DFT results

ScAgS2 (112) (C2, #5) was studied in r2SCAN, where its specific surface energy equals 0.45 J/m^2.
CrHfCa2C2N2 (P6_3/mmc, #194) was studied in r2SCAN, where its atomic volume equals 12.4 Å3/atom.
NaTiC2N4 (Pbcn, #60) was studied in r2SCAN, where its theoretical energy gap equals 0.18 eV.
Cu2BeGeSe4 (I-4) was studied in r2SCAN+rVV10, where its ΔH_f equals -0.45 eV/atom.
When GeS (Pnma) is measured, the volume is 20.54 Å³/atom (diffraction). germanium monosulfide (GeS) (P2_13, #198) was studied in r2SCAN, where its atomic volume equals 23.2 Å3/atom.
Within r2SCAN, AlHfMg (P-31m, #162) is found to have an atomic volume of 19.8 Å3/atom.
RuFeLa6 (P2_1/m, #11) was studied in r2SCAN, where its atomic volume equals 30.8 Å3/atom.
Within r2SCAN+rVV10, AgInAsO5 (I4/mmm) is found to have an atomic volume of 12.4 Å3/atom.
CoNaC (Cmce, #64) (double counting: fixed, kelvin: 600) was studied in r2SCAN+DMFT at 600 K with a fixed double counting, paramagnetic, where its gap in the paramagnetic DMFT spectral function equals 0.0 eV and its DMFT mass renormalization equals 1.21.
Within r2SCAN, the (11-1) surface of CeMnFeB6 (C2/m) is found to have a vacuum work function of 4.14 eV.
InGeF7 (Pnma, #62) (no spin) was studied in r2SCAN+U+rVV10, where its atomic volume equals 13.2 Å3/atom.
Within a photovoltaic cell's simulation (drift-diffusion, with HSE06's gap and AMSET on r2SCAN's bands), Ga3As2P (Imm2, #44) (light: lamp, lifetime: 1, gap: HSE06, bands: semilocal) is found to have a PCE under the lamp of 29.0 %, an open-circuit voltage (V_OC) under the lamp of 0.79 V, a short-circuit current per unit incident power under lamp illumination of 468 mA/W and a FF under lamp light of 78 %.